Measurements on Sn (Fd-3m) find a volume of 34.19 Å³/atom (diffraction).
Task: estimate the PBEsol result for alpha-Sn (space group Fd-3m).
Answer: atomic volume 35 Å3/atom

In experiments on Cu2CdSnSe4 (I-42m), the volume is 24.26 Å³/atom (diffraction).
Q: What does PBE give for stannite-type Cu₂CdSnSe₄?
A: The atomic volume is 25 Å3/atom.

Task: estimate the MACE-MPA-0 (machine-learned potential) result for Mg₂SnO₄ (space group Pbam).
Answer: atomic volume 12 Å3/atom

Q: What does PBE give for Ca₂Mn₂N (space group P4/mmm) (+1% biaxial strain in the (001) plane)?
A: The atomic volume is 19 Å3/atom.

Task: estimate the GFN1-xTB (tight binding) result for In₃P₂As (space group Imm2).
Answer: atomic volume 27 Å3/atom

Task: estimate the LDA result for Ge₂Y₂Te₅ (space group P-3m1) (-1.5% uniaxial strain along [1-100]).
Answer: atomic volume 29 Å3/atom

Q: What does PET-MAD-S 1.6 (machine-learned potential) give for TiZrGe (space group Cmcm) (+2.4% biaxial strain in the (001) plane)?
A: The atomic volume is 19 Å3/atom.

In experiments on AgO4I (I41/a), the volume is 14.51 Å³/atom (diffraction).
Task: estimate the revPBE+D3(BJ) result for AgO₄I (space group I-42m).
Answer: atomic volume 17 Å3/atom

Q: What does PET-OMAD-S (machine-learned potential) give for Sc₂CuGeN₄ (space group P-6m2)?
A: The atomic volume is 12 Å3/atom.

Q: What does PBEsol give for Li16Sb2N8O (space group R-3)?
A: The atomic volume is 10 Å3/atom.

Task: estimate the PBE result for TaNb3C4 (space group P-6m2).
Answer: atomic volume 13 Å3/atom

Q: What does PBEsol give for AuIn3 (space group I4/mmm)?
A: The atomic volume is 22 Å3/atom.

Task: estimate the PBE result for SnGeSi4 (space group P3m1).
Answer: atomic volume 23 Å3/atom

Q: What does PBEsol give for CoPt₂Cu₂ (space group R3m) (-1.5% uniaxial strain along [11-20])?
A: The atomic volume is 13 Å3/atom.

Task: estimate the PET-MAD-S 1.6 (machine-learned potential) result for IrAsS (space group Pmn21).
Answer: atomic volume 17 Å3/atom

In experiments on SiO2 (P3121), the volume is 12.58 Å³/atom (diffraction).
Task: estimate the PBE result for fluorite-type SiO2 (space group Fm-3m).
Answer: atomic volume 8 Å3/atom

Q: What does PBE give for La₄TeS₃O₄ (space group Cm) (+1% biaxial strain in the (100) plane)?
A: The atomic volume is 21 Å3/atom.

Q: What does PET-OMAD-S (machine-learned potential) give for ZrSi₂O₆ (space group C222)?
A: The atomic volume is 17 Å3/atom.

Task: estimate the SevenNet-0 (machine-learned potential) result for Ag₃CuNi₂Sn₂ (space group P-4m2) (+0.8% biaxial strain in the (001) plane).
Answer: atomic volume 16 Å3/atom

Task: estimate the PET-OMAD-S (machine-learned potential) result for HgZnGaP₂ (space group P2/m).
Answer: atomic volume 18 Å3/atom

Task: estimate the PET-OMAD-S (machine-learned potential) result for In₂Ga₂As₃Sb (space group Cm).
Answer: atomic volume 27 Å3/atom

When InAs (F-43m) is measured, the volume is 27.79 Å³/atom (diffraction).
Task: estimate the PBE result for rock-salt InAs (space group Fm-3m).
Answer: atomic volume 24 Å3/atom

Task: estimate the PBE result for MgAgN (space group F-43m).
Answer: atomic volume 14 Å3/atom

Task: estimate the PBE result for Ti₂TaNi₂Al₁₁ (space group P4mm) (+2% biaxial strain in the (100) plane).
Answer: atomic volume 15 Å3/atom